{"compound": "L12 Fe3Ga", "space_group": "Pm-3m", "system": "-1.5% uniaxial strain along [111]", "method": "r²SCAN", "D(E) averaged from about 0.2 eV below to about 0.2 eV above E_F [states/eV per atom]": 0.387, "mean carrier speed at the Fermi energy [10⁵ m/s]": 3.590, "spin polarization near the Fermi level [%]": -43.22, "largest on-site spin moment [μ_B]": 2.567, "energy relative to the unstrained structure [meV atom⁻¹]": 2.664, "uniaxial tensile stress (negative in compression) [GPa]": -4.929, "lab value": "unstrained Fe3Ga (Fm-3m): ordered moment 2.5 μB (for Fe)"}
{"compound": "Pd2CuSn", "space_group": "P4/mmm", "system": "at 4 GPa", "method": "optPBE-vdW", "D(E) averaged from about 0.2 eV below to about 0.2 eV above E_F [states/eV per atom]": 0.417, "mean carrier speed at the Fermi energy [10⁵ m/s]": 6.627}
{"compound": "SiSn", "space_group": "P63mc", "method": "LDA", "total-energy difference E − E_P3m1 [meV atom⁻¹]": 14.05}
{"compound": "monoclinic PbC₂O₄", "space_group": "C2/c", "system": "under biaxial strain of +0.8% in the (010) plane", "method": "rev-vdW-DF2", "remark": "doubtful", "effective mass of electrons [m_0]": 2.80}
{"compound": "rhombohedral VPbO₂", "space_group": "R-3m", "method": "PBEsol+DMFT", "largest long-lived d-shell local moment in the paramagnetic state [μ_B]": 1.957, "maximum short-time (τ = 0) d-shell moment [μ_B]": 2.165}
{"compound": "trigonal CaSrSc₄O₈", "space_group": "P-31m", "method": "rigid-ion Morse (force field)", "lowest zone-center optical phonon frequency (negative if imaginary) [cm⁻¹]": -124.3}
{"compound": "hexagonal LuAgO₂", "space_group": "P6₃/mmc", "method": "PBEsol", "G_Hill [GPa]": 32.46, "modulus of elasticity (Hill average) [GPa]": 89.50, "elastic stiffness c11 [GPa]": 184.0, "elastic stiffness c12 [GPa]": 62.55, "elastic stiffness c13 [GPa]": 88.44}
{"compound": "tetragonal Fe₄PtPd₃", "space_group": "P4/mmm", "method": "EAM (force field)", "elastic stiffness c44 [GPa]": 86.71, "Poisson's ratio (Hill)": 0.360, "polycrystalline P-wave velocity [km/s]": 4.710, "polycrystalline shear wave velocity [km/s]": 2.202, "Debye temperature derived from elastic moduli [K]": 312.2}
{"compound": "tetragonal Co₅GaAs", "space_group": "P4/mmm", "method": "PET-OMat-S (machine-learned potential)", "elastic stiffness c44 [GPa]": 79.93, "Poisson's ratio (Hill)": 0.360, "polycrystalline P-wave velocity [km/s]": 5.285, "polycrystalline shear wave velocity [km/s]": 2.472, "Debye temperature derived from elastic moduli [K]": 359.7}
{"compound": "Li4PtO4", "space_group": "I4/m", "method": "HISS", "remark": "doubtful: it relaxed to a cell whose proportions differ from the given one's by over 8%", "computed band gap [eV]": 1.51}
{"compound": "tetragonal CeIrGe₃", "space_group": "I4mm", "method": "HSE06", "magnetic moment [μ_B/atom]": 0.20}
{"compound": "rhombohedral Ga₄SbBi₃", "space_group": "R3m", "method": "PET-OMat-S (machine-learned potential)", "average volume per atom [Å³ per atom]": 32.9}
{"compound": "rhombohedral Hf₂Mn₃Fe", "space_group": "R-3m", "system": "+2.25% (10-10) biaxial strain, out-of-plane dimension fixed", "method": "SevenNet-l3i5 (machine-learned potential)", "energy relative to the unstrained structure [meV atom⁻¹]": 15.97, "mean biaxial stress (tension positive) [GPa]": 7.633}
{"compound": "hexagonal ZrFe₆P₄", "space_group": "P-6m2", "method": "SevenNet-0 (machine-learned potential)", "lowest zone-center optical phonon frequency (negative if imaginary) [cm⁻¹]": 71.19}
{"compound": "orthorhombic RbHg₂GaTe₄", "space_group": "I222", "system": "in the unit cell of RbHg₂InTe₄", "method": "GW (G0W0 from PBEsol)", "computed band gap [eV]": 2.00}
{"compound": "tetragonal NpSbSe", "space_group": "P4/nmm", "method": "HSE06", "D(E) averaged from about 0.2 eV below to about 0.2 eV above E_F [states/eV per atom]": 0.091, "spin polarization near the Fermi level [%]": 62.34, "largest on-site spin moment [μ_B]": 3.779}
{"compound": "orthorhombic Ge₂Si₁₁C", "space_group": "Imm2", "method": "PET-OMat-S (machine-learned potential)", "bulk modulus B [GPa]": 90}
{"compound": "tetragonal SiC", "space_group": "P4₁22", "method": "LDA", "average volume per atom [Å³ per atom]": 10.7, "lab value": "SiC (R3m): volume 10.36 Å³/atom (diffraction)"}
{"compound": "3C-AlN", "system": "at 3 gigapascals", "method": "SCAN+rVV10", "remark": "doubtful", "harmonic average of the effective mass of holes over crystal directions [m_0]": 0.691}
{"compound": "hexagonal Pd₃InSn₂", "space_group": "P6₃/mmc", "method": "revTPSS", "remark": "doubtful: it includes the strain energy of another functional's geometry", "ΔH_f [eV per atom]": -0.49}
{"compound": "hexagonal RaO", "space_group": "P6₃/mmc", "method": "GAM", "bulk modulus B [GPa]": 56}
{"compound": "tetragonal ZnIn₂GeO₆", "space_group": "P4/mmm", "method": "r²SCAN", "computed band gap [eV]": 0.00}
{"compound": "orthorhombic VO₂", "space_group": "Pnnm", "system": "in the unit cell of MnO₂", "method": "PBEsol", "magnetic moment [μ_B/atom]": 0.33}
{"compound": "trigonal Fe₂Si", "space_group": "P-3m1", "method": "RPA@PBEsol", "remark": "doubtful: it includes the strain energy of another functional's geometry", "ΔH_f [eV per atom]": -0.25, "lab value": "Fe2Si (phase not stated): formation enthalpy -77.9 kJ/mol"}